At the revPBE level, thiospinel FeCr4CuS8 shows a density of states within about 0.4 eV of the Fermi energy of 0.304 states/eV per atom, an electron spin polarization in an energy window around EF of 76.24 % and a highest spin magnetic moment among all atomic sites of 2.909 μB. In experiments on it, the ordered moment is 3.06 μB (powder, for Fe, neutron diffraction).
According to mBJ, MgCdZn8Se10 (P3m1) (+3% biaxial strain in the (10-10) plane) has a calculated bandgap energy of 2.1 eV.
At the CHGNet 0.3.0 (machine-learned potential) level, MgZrO3 (Cm) (-2.4% biaxial strain in the (001) plane) shows an E_strain of 9.198 meV/atom and a mean in-plane stress σ∥ (positive = tensile) of -4.991 GPa.
According to PET-MAD-S 1.6 (machine-learned potential), Cd2CaAs2 (P-3m1) has a GH of 30.18 GPa, an E_VRH of 75.91 GPa, a C11 of 101.6 GPa, a C12 of 34.72 GPa, a C13 of 27.58 GPa and a C33 of 88.72 GPa.
According to PBE, Fe2B (I4/mcm) has a net magnetization of 1.4 Bohr magnetons per atom. As measured, Fe2B (I4/mcm) has a saturation moment per atom of 1.27 μB (CuAl2 type).
According to MACE-MPA-0 (machine-learned potential), Nb3HfS8 (Cmmm) has a bulk elastic modulus of 90 GPa.
At the PBE level, Ga4P2AsSb (Amm2) (+3% strain along [100], no Poisson relaxation) shows a calculated bandgap energy of 0.0 eV.
According to EAM (force field), NiPd2Co (P2/m) has a lowest Γ-point phonon frequency excluding acoustic modes (imaginary reported as negative) of 83.15 1/cm.